Computed values

ordered ZnS₀.₂₅Se₀.₅Te₀.₂₅ (#25)
functional: PBEsol+U
remark: doubtful
hole effective mass m_h* harmonically averaged over directions: 0.444 mₑ

tetragonal barium dioxide, under biaxial strain of -4.5% in the (110) plane
functional: r2SCAN
cell volume per atom: 15.6 Å³ per atom
expt.: unstrained BaO2 (I4/mmm): volume = 16.33 Å³/atom (diffraction)

Ti₃Ru₃C₂N₄ (#156)
functional: r2SCAN
formation enthalpy: -0.62 eV per atom

NdOs₂Al₂B (#123)
functional: PBEsol
remark: doubtful
net magnetic moment μ: 0.55 Bohr magnetons per atom

ordered CdAs₀.₂₅P₁.₇₅ (#3)
functional: GLLB-SC
electron effective mass: 0.29 mₑ

ordered GaP₀.₅As₀.₅ (#156)
functional: WC
calculated VBM–CBM gap: 0.79 eV
expt.: GaP0.5As0.5 (alloy, F-43m): band gap = 2.0 eV (300 K)

LiTlTiF₆ (#149)
functional: r²SCAN+rVV10
formation enthalpy: -3.25 eV per atom

HfSiC₂ (#156), -0.5% [0001] uniaxial strain
functional: PBEsol on HSE06 bands + spin-orbit coupling
μ_e along the stress axis at room temperature: 141.9 cm² V⁻¹ s⁻¹
Tr(μ_h)/3 at room temperature: 20.86 cm² V⁻¹ s⁻¹
longitudinal hole mobility μ_h (along the stress, T = 300 K): 14.76 cm² V⁻¹ s⁻¹
average hole mobility perpendicular to the stress at room temperature: 23.91 cm² V⁻¹ s⁻¹